Computed values

| compound | space group | system | theory | remark | result | measured |
|---|---|---|---|---|---|---|
| RuCo3 | R-3m | - | r²SCAN | - | min. optical phonon freq. at Γ (imag. as negative) 101.3 cm^-1 | - |
| Hg3Cd3S5Se | P3m1 | - | GGA-PBEsol | - | E_f -0.42 eV per atom | - |
| La2PSe | P4/mmm | on the lattice of La2AsSe | optPBE-vdW | - | basal-plane ρλ 21.06 10⁻¹⁶ Ω m²; ρ0λ along c 21.53 10⁻¹⁶ Ω m² | - |
| Hf4N4At3Br | Fmm2 | - | r2SCAN+D3(BJ) | - | theoretical band-gap energy 1.55 eV | - |
| tetragonal GaGe2Sb | I-42d | at 3 GPa | r²SCAN | - | atomic volume 24.8 A^3/atom | - |
| tetragonal Zn2Cu4Y | I4/mmm | +2.25% biaxial strain in the (001) plane | GGA-PBEsol | doubtful: two programs disagree under PBEsol | E(ε) − E(0) 10.23 meV/atom | - |
| LaZn3Al | I4mm | - | r²SCAN | - | DOS near EF (about ±0.2 eV) 0.399 states/eV per atom | - |
| monoclinic ZnCd2O3 | Cc | at 10 GPa | r²SCAN | - | theoretical density 8.258 g/cm^3; mean nearest-neighbour (NN) spacing 2.137 angstrom; shortest center-to-vertex distance in the Zn coordination polyhedron 2.016 angstrom; d_max from Zn to its first coordination shell 2.259 angstrom; relative volume change -22.35 % | - |
| tetragonal ZnAgRbO2 | I4mm | - | HISS | - | theoretical minimum direct band gap 2.155 eV | - |
| rhombohedral HgCu2O3 | R-3m | - | SevenNet-0 (machine-learned potential) | - | K0 144 GPa | - |
| tetragonal CoLaSi | P4/nmm | on the lattice of YCoSi | GGA-PBEsol | - | DOS near EF (about ±0.2 eV) 0.649 states/eV per atom | - |
| rhombohedral Cd3BeSe4 | R3m | - | HSE06 | - | E_f -0.71 eV per atom | - |
| monoclinic Cd2Zn2STe3 | C2 | - | GGA-PBEsol | without LO-TO splitting | highest optical phonon frequency at Γ 287 cm^-1 | - |
| rhombohedral LaNa2RbI6 | R3 | - | GGA-PBEsol | - | E_f -1.57 eV per atom | - |
| MgInAlTe4 | I-4 | - | GGA-PBEsol | - | electron band mass 0.33 m_e | - |
| monoclinic BaAs3 | C2/m | +1.6% biaxial strain in the (001) plane, other dimensions held | r2SCAN+SOC | - | theoretical band-gap energy 0.00 eV | - |
| hexagonal GaInHf4C2 | P-6m2 | - | r²SCAN | - | theoretical density 11.33 g/cm^3; mean nearest-neighbour (NN) spacing 2.457 angstrom; unit-cell parameter a 3.297 angstrom; unit-cell edge length c 14.37 angstrom; average C-site bond length (6 nearest neighbors) 2.267 angstrom | - |
| Ir2NiPt2 | R-3m | - | optPBE-vdW | - | DOS near EF (about ±0.2 eV) 1.503 states/eV per atom; DOS spin polarization near EF -20.07 %; maximum spin magnetic moment on a single atom 0.466 Bohr magnetons | - |
| Ti4Si3Ge | Cm | - | AM05 | - | DOS near EF (about ±0.4 eV) 0.485 states/eV per atom | - |
| tetragonal Cu2AuY3 | P4/mmm | - | optB88-vdW | - | DOS near EF (about ±0.2 eV) 0.599 states/eV per atom | - |
| BSe | P63/mmc | - | HSE06 | doubtful: it includes the strain energy of another functional's geometry | relative energy E_rel (reference: R-3m structure) 1357 meV/atom | - |
| trigonal IrCsSe2 | P-3m1 | on the lattice of CsIrS2 | r2SCAN+D3(BJ)-ATM | - | ε(0) 11.1 | - |
| tetragonal Al3CuPd4 | P4/mmm | - | r2SCAN+SOC | - | theoretical band-gap energy 0.00 eV | - |
| rhombohedral Ga2PSb | R3m | +2.4% uniaxial strain along [0001] | GGA-PBEsol | - | atomic volume 24.5 A^3/atom | - |
| tetragonal ThNCl (thorium nitride chloride) | P4/nmm | - | r²SCAN | - | unit-cell parameter a 4.089 angstrom; unit-cell edge length c 7.010 angstrom; theoretical density 7.977 g/cm^3; mean nearest-neighbour (NN) spacing 2.635 angstrom; mean interatomic distance between chlorine and its 13 nearest neighbouring atoms 3.312 angstrom | a = 4.095, c = 6.901 Å (X-ray diffraction) |
| tetragonal VNbO5 | P4/nmm | - | GGA-PBEsol | without LO-TO splitting | highest optical phonon frequency at Γ 975 cm^-1 | - |
| hexagonal CuScSi | P63/mmc | +1.6% biaxial strain in the (0001) plane | PET-MAD-S 1.6 (machine-learned potential) | - | atomic volume 16.0 A^3/atom | - |
| tetragonal Ag2CaSi2 | I4/mmm | - | r²SCAN | - | electron-phonon resistivity at 300 K 9.0 μΩ·cm | - |
| ScGaAl2N4 | Cm | -3% uniaxial strain along [001], other dimensions held | DD-RSH-CAM | - | theoretical band-gap energy 5.08 eV | - |
| CsIF | I4/mmm | - | r²SCAN | - | atomic volume 34.4 A^3/atom | - |
| ReRh2 | Cmcm | at 2.5 GPa | r²SCAN | without LO-TO splitting | highest optical phonon frequency at Γ 263 cm^-1 | - |
| ZnIn2SnN4 | I-4 | +6.75% shear strain between [100] and [001] | N12 | without LO-TO splitting | highest optical phonon frequency at Γ 612 cm^-1 | - |